First-principles data

Task: estimate the r2SCAN+D4 result for rock-salt GaN.
Answer: formation enthalpy -0.3 eV per atom
In the lab, GaN (P63mc) shows a formation enthalpy of -100 kJ/mol.

Task: estimate the DFT (LDA) result for Pb5Zr3Ti2O15 [R3m] (remark: doubtful: it includes the strain energy of another functional's geometry).
Answer: formation enthalpy -2.7 eV per atom

Task: estimate the DFT-PBEsol result for rhombohedral RuTa3O8 [R-3, #148].
Answer: formation enthalpy -2.3 eV per atom

Q: What does r2SCAN+D3(BJ) give for cubic CuCl2 [Fm-3m, #225] (remark: doubtful: it includes the strain energy of another functional's geometry)?
A: The formation enthalpy is -0.2 eV per atom.
In the lab, CuCl2 (C2/m) shows a formation enthalpy of -52.3 kcal/mol (298 K).

Task: estimate the DFT (LDA) result for orthorhombic HfTiV2O8 [Imm2, #44].
Answer: formation enthalpy -3.1 eV per atom

Q: What does DFT-PBE give for SrAl2SnO6 [I-42m] (remark: doubtful: it includes the strain energy of another functional's geometry)?
A: The formation enthalpy is -2.4 eV per atom.

Task: estimate the DFT-PBEsol result for monoclinic MnCo2NiB4 [Pm, #6].
Answer: formation enthalpy -0.4 eV per atom

Q: What does RPBE give for LaBiAl2O6 [Fm-3m]?
A: The formation enthalpy is -2.4 eV per atom.

Q: What does DFT-PBE give for HfZr3O8 [Amm2] (remark: doubtful: it includes the strain energy of another functional's geometry)?
A: The formation enthalpy is -3.4 eV per atom.

Q: What does DFT-PBE give for LiGaSe2 [Ama2]?
A: The formation enthalpy is -0.9 eV per atom.

Task: estimate the DFT-PBEsol result for ScTl3C3 [P63/mmc] (remark: doubtful: it includes the strain energy of another functional's geometry).
Answer: formation enthalpy 1.0 eV per atom

Q: What does PET-MAD-S 1.6 (machine-learned potential) give for triclinic SeS [P1, #1] (P1 order with 33% unlike pairs) (remark: doubtful: it includes the strain energy of another functional's geometry)?
A: The formation enthalpy is 0.1 eV per atom.

Q: What does DFT-PBEsol give for BaSrAu10 [P6/mmm]?
A: The formation enthalpy is -0.4 eV per atom.

Task: estimate the DFT-PBEsol result for tetragonal SrTi2ZrO6 [P4/mmm, #123].
Answer: formation enthalpy -2.9 eV per atom

Q: What does PET-OMat-S (machine-learned potential) give for MnCoPdNi [Pmmm]?
A: The formation enthalpy is 0.0 eV per atom.

Q: What does rev-vdW-DF2 give for rock-salt SnSe?
A: The formation enthalpy is -0.5 eV per atom.
Experiment gives SnSe (Pnma) a formation enthalpy of -88.7 kJ/mol (298.15 K).

Q: What does rev-vdW-DF2 give for B6N5P [P-6m2]?
A: The formation enthalpy is -0.6 eV per atom.

Q: What does DFT-r2SCAN give for hexagonal NiSe [P63/mmc, #194] (remark: doubtful: it includes the strain energy of another functional's geometry)?
A: The formation enthalpy is -0.2 eV per atom.
In the lab, NiSe (phase not stated) shows a formation enthalpy of -14.1 kcal/mol (298 K).

Task: estimate the DFT-PBEsol result for beta-Ge3N4 [P63/m, #176] (started as P63) (remark: doubtful).
Answer: formation enthalpy -0.1 eV per atom
As measured, Ge3N4 (phase not stated) has a formation enthalpy of -15.1 kcal/mol (298 K).

Task: estimate the DFT-PBE result for ZrNbO2 [P-6].
Answer: formation enthalpy -2.1 eV per atom

Task: estimate the RPBE result for cubic SrPbTi2O6 [Fm-3m, #225].
Answer: formation enthalpy -2.5 eV per atom

Task: estimate the PET-OMat-S (machine-learned potential) result for tetragonal Cs2NaGaCl6 [P4/mmm, #123].
Answer: formation enthalpy -1.7 eV per atom

Q: What does SevenNet-l3i5 (machine-learned potential) give for TiNb2CN2 [P3m1]?
A: The formation enthalpy is -1.0 eV per atom.

Task: estimate the MACE-MPA-0 (machine-learned potential) result for NbRuCN [P3m1].
Answer: formation enthalpy -0.1 eV per atom